DFT results

Within r²SCAN+U, NiSnF6 (space group R-3) is found to have a maximum phonon wavenumber of 645 cm^-1, an ω$_{LO}$,max at Γ of 643 cm^-1, an arithmetic mean of the phonon frequencies of 294 cm^-1, a Debye temperature from the mean phonon frequency of 563 K, a largest phonon DOS gap of 97 cm^-1 and a zero-point energy of 54.6 meV atom⁻¹.
Within r2SCAN meta-GGA, KCdZn2(BO3)2F (space group P-31c) is found to have a maximum phonon wavenumber of 1356 cm^-1, an ω$_{LO}$,max at Γ of 1356 cm^-1, an arithmetic mean of the phonon frequencies of 431 cm^-1, a Debye temperature from the mean phonon frequency of 826 K, a largest phonon DOS gap of 286 cm^-1 and a zero-point energy of 80.1 meV atom⁻¹.
CdIn$_{4}$Sb$_{4}$Se (space group R3m, no. 160) was studied in r²SCAN+rVV10 (remark: may be too low, without LO-TO splitting), where its maximum phonon wavenumber equals 211 cm^-1.
V$_{3}$Fe (space group Pm$\bar{3}$n, no. 223) was studied in r2SCAN meta-GGA, where its maximum phonon wavenumber equals 351 cm^-1, its arithmetic mean of the phonon frequencies equals 227 cm^-1, its Debye temperature from the mean phonon frequency equals 435 K, its largest phonon DOS gap equals 0 cm^-1, its zero-point energy equals 42.2 meV atom⁻¹ and its specific heat at constant volume at 298 K equals 0.431 J g⁻¹ K⁻¹.
CaFe$_{2}$(P$_{2}$O$_{7}$)$_{2}$ (space group P$\bar{1}$, no. 2) was studied in r²SCAN+U, where its maximum phonon wavenumber equals 1282 cm^-1, its ω$_{LO}$,max at Γ equals 1280 cm^-1, its arithmetic mean of the phonon frequencies equals 501 cm^-1, its Debye temperature from the mean phonon frequency equals 961 K, its largest phonon DOS gap equals 179 cm^-1 and its zero-point energy equals 93.2 meV atom⁻¹.
ScFe6Ge4 (space group R-3m) was studied in r2SCAN meta-GGA, where its maximum phonon wavenumber equals 334 cm^-1, its arithmetic mean of the phonon frequencies equals 191 cm^-1, its Debye temperature from the mean phonon frequency equals 367 K, its largest phonon DOS gap equals 13 cm^-1, its zero-point energy equals 35.6 meV atom⁻¹ and its specific heat at constant volume at 298 K equals 0.379 J g⁻¹ K⁻¹.
CaGe$_{2}$NbO$_{7}$ (space group C2, no. 5) was studied in r2SCAN meta-GGA, where its maximum phonon wavenumber equals 901 cm^-1, its ω$_{LO}$,max at Γ equals 901 cm^-1, its arithmetic mean of the phonon frequencies equals 382 cm^-1, its Debye temperature from the mean phonon frequency equals 732 K, its largest phonon DOS gap equals 98 cm^-1 and its zero-point energy equals 71.0 meV atom⁻¹.
Within r²SCAN+U, Nd$_{2}$Mo$_{2}$O$_{7}$ (space group I4$_{1}$/a, no. 88) is found to have a maximum phonon wavenumber of 708 cm^-1, an arithmetic mean of the phonon frequencies of 330 cm^-1, a Debye temperature from the mean phonon frequency of 633 K, a largest phonon DOS gap of 59 cm^-1, a zero-point energy of 61.3 meV atom⁻¹ and a specific heat at constant volume at 298 K of 0.366 J g⁻¹ K⁻¹.
Within r2SCAN meta-GGA, BaCuF6 (space group R-3m) (remark: has imaginary modes; may be too low, without LO-TO splitting) is found to have a maximum phonon wavenumber of 629 cm^-1.
KCr$_{5}$S$_{8}$ (space group C2/m, no. 12) was studied in r2SCAN meta-GGA, where its maximum phonon wavenumber equals 390 cm^-1, its ω$_{LO}$,max at Γ equals 387 cm^-1, its arithmetic mean of the phonon frequencies equals 240 cm^-1, its Debye temperature from the mean phonon frequency equals 460 K, its largest phonon DOS gap equals 0 cm^-1 and its zero-point energy equals 44.6 meV atom⁻¹.
NiZrF$_{6}$ (space group R$\bar{3}$, no. 148) was studied in r²SCAN+U, where its maximum phonon wavenumber equals 657 cm^-1, its ω$_{LO}$,max at Γ equals 657 cm^-1, its arithmetic mean of the phonon frequencies equals 278 cm^-1, its Debye temperature from the mean phonon frequency equals 533 K, its largest phonon DOS gap equals 122 cm^-1 and its zero-point energy equals 51.7 meV atom⁻¹.
Ba$_{5}$SeS$_{4}$ (space group Immm, no. 71) was studied in r²SCAN+rVV10, where its maximum phonon wavenumber equals 251 cm^-1, its ω$_{LO}$,max at Γ equals 251 cm^-1, its arithmetic mean of the phonon frequencies equals 126 cm^-1, its Debye temperature from the mean phonon frequency equals 241 K, its largest phonon DOS gap equals 0 cm^-1 and its zero-point energy equals 23.4 meV atom⁻¹.
In experiments on CuZn2InSe4 (sphalerite, cation-disordered, F-43m), the Debye temperature is 259 K (ceramic, calorimetric, heat capacity). Within r2SCAN meta-GGA, stannite CuZn$_{2}$InSe$_{4}$ is found to have a maximum phonon wavenumber of 234 cm^-1, an ω$_{LO}$,max at Γ of 234 cm^-1, an arithmetic mean of the phonon frequencies of 145 cm^-1, a Debye temperature from the mean phonon frequency of 278 K, a largest phonon DOS gap of 7 cm^-1 and a zero-point energy of 27.0 meV atom⁻¹.
Y2FeO5 (space group Pnma) was studied in r²SCAN+U (remark: may be too low, without LO-TO splitting), where its maximum phonon wavenumber equals 727 cm^-1.
Within r2SCAN meta-GGA, GdCu$_{2}$O$_{4}$ (space group C2/c, no. 15) is found to have a maximum phonon wavenumber of 647 cm^-1, an arithmetic mean of the phonon frequencies of 340 cm^-1, a Debye temperature from the mean phonon frequency of 653 K, a largest phonon DOS gap of 0 cm^-1, a zero-point energy of 63.3 meV atom⁻¹ and a specific heat at constant volume at 298 K of 0.392 J g⁻¹ K⁻¹.
Ba2SrSnO (space group Imma) was studied in r²SCAN+rVV10 (remark: has imaginary modes; may be too low, without LO-TO splitting), where its maximum phonon wavenumber equals 334 cm^-1.
Within r2SCAN meta-GGA, ZnMoO4 (space group P2/c) is found to have a maximum phonon wavenumber of 907 cm^-1, an ω$_{LO}$,max at Γ of 899 cm^-1, an arithmetic mean of the phonon frequencies of 377 cm^-1, a Debye temperature from the mean phonon frequency of 724 K, a largest phonon DOS gap of 17 cm^-1 and a zero-point energy of 70.2 meV atom⁻¹.
CeOs4P12 (space group Im-3) was studied in r2SCAN meta-GGA (remark: may be too low, without LO-TO splitting), where its maximum phonon wavenumber equals 510 cm^-1.
orthorhombic zirconium molybdate was studied in r2SCAN meta-GGA, where its maximum phonon wavenumber equals 1020 cm^-1, its ω$_{LO}$,max at Γ equals 1017 cm^-1, its arithmetic mean of the phonon frequencies equals 381 cm^-1, its Debye temperature from the mean phonon frequency equals 731 K, its largest phonon DOS gap equals 305 cm^-1 and its zero-point energy equals 70.8 meV atom⁻¹.
Within r²SCAN+rVV10, Cr$_{4}$GeTe$_{8}$ (space group F$\bar{4}$3m, no. 216) is found to have a maximum phonon wavenumber of 248 cm^-1, an arithmetic mean of the phonon frequencies of 137 cm^-1, a Debye temperature from the mean phonon frequency of 263 K, a largest phonon DOS gap of 38 cm^-1, a zero-point energy of 25.5 meV atom⁻¹ and a specific heat at constant volume at 298 K of 0.238 J g⁻¹ K⁻¹.
Within r²SCAN+rVV10, Rb$_{3}$SbS$_{3}$ (space group P2$_{1}$3, no. 198) is found to have a maximum phonon wavenumber of 343 cm^-1, an ω$_{LO}$,max at Γ of 343 cm^-1, an arithmetic mean of the phonon frequencies of 130 cm^-1, a Debye temperature from the mean phonon frequency of 249 K, a largest phonon DOS gap of 88 cm^-1 and a zero-point energy of 24.1 meV atom⁻¹.
V$_{2}$Cr$_{2}$C$_{3}$ (space group C2/m, no. 12) was studied in r2SCAN meta-GGA, where its maximum phonon wavenumber equals 745 cm^-1, its arithmetic mean of the phonon frequencies equals 424 cm^-1, its Debye temperature from the mean phonon frequency equals 813 K, its largest phonon DOS gap equals 180 cm^-1, its zero-point energy equals 78.8 meV atom⁻¹ and its specific heat at constant volume at 298 K equals 0.507 J g⁻¹ K⁻¹.
Within r2SCAN meta-GGA, LaYCu$_{2}$O$_{2}$Se$_{2}$ (space group P4mm, no. 99) is found to have a maximum phonon wavenumber of 571 cm^-1, an ω$_{LO}$,max at Γ of 559 cm^-1, an arithmetic mean of the phonon frequencies of 195 cm^-1, a Debye temperature from the mean phonon frequency of 375 K, a largest phonon DOS gap of 65 cm^-1 and a zero-point energy of 36.4 meV atom⁻¹.
Within r2SCAN meta-GGA, YbHCl (space group P4/nmm) is found to have a maximum phonon wavenumber of 1104 cm^-1, an ω$_{LO}$,max at Γ of 1101 cm^-1, an arithmetic mean of the phonon frequencies of 412 cm^-1, a Debye temperature from the mean phonon frequency of 790 K, a largest phonon DOS gap of 641 cm^-1 and a zero-point energy of 76.6 meV atom⁻¹.